Computed values

1. zinc germanate(110) surface in #122, 7.6 Å thick film: HSE06@PBE computed band gap 3.97 eV [experimental value: bulk Zn2GeO4 (R-3): band gap 4.4 eV (powder, diffuse reflectance)]
2. Y2In2Al3GaO12 in R3: PBEsol electron effective mass m* 0.34 mₑ
3. B2Ca3N6Zn3 in #107: MACE-MPA-0 (machine-learned potential) volume per atom 13.1 Å^3/atom
4. GeNbSi3Ti3 in #6, neutral Si-on-Ti antisite (SiTi) (site 3 of 3), supercell of 32 atoms: PBEsol electronic DOS in a window of about ±0.4 eV centered on the Fermi energy 0.552 states/eV per atom
5. AlGaO3 in #8, neutral Al vacancy (VAl) (6-fold site), relative to the pure elements, supercell of 30 atoms: MACE-MPA-0 (machine-learned potential) E_form 12.57 eV
6. HfS7SeSn3 in #156, neutral S vacancy (VS) (site 3 of 7), supercell of 36 atoms: PBE+D3(BJ) computed largest E_g near the Fermi energy 0.663 eV, computed HOMO-LUMO gap 0.663 eV
7. ordered Ge0.5Si2.5N4 in #82, substitutional B on the Si site (BSi) (site 2 of 2), 1 out of 10: SevenNet-0 (machine-learned potential) ΔE_sub 2.57 eV
8. N2ScY(010) surface in #12, 8.3 Å thick film: LDA (remark: doubtful: it includes the strain energy of another functional's geometry) surface energy 2.73 J/m²
9. Al5AsGaP5 in #8: LDA electronic DOS in a window of about ±0.4 eV centered on the Fermi energy 0.241 states/eV per atom
10. WSeTe in P63mc, under -1.5% of biaxial strain in the (0001) plane: PBE+D3(BJ) a 3.336 angstrom, c lattice constant 13.32 angstrom
11. Al12Nb(001) surface in #204, 3.8 Å thick film: PET-OMAD-S (machine-learned potential) surface energy 1.32 J/m²
12. ordered Cd0.5Mg0.5Te in #156, neutral Mg vacancy (VMg), supercell of 36 atoms: PBE+D3(BJ) (remark: doubtful) net magnetic moment of the simulation cell (spin only) 0.486 μB, largest single-site spin moment (m_max) 0.046 μB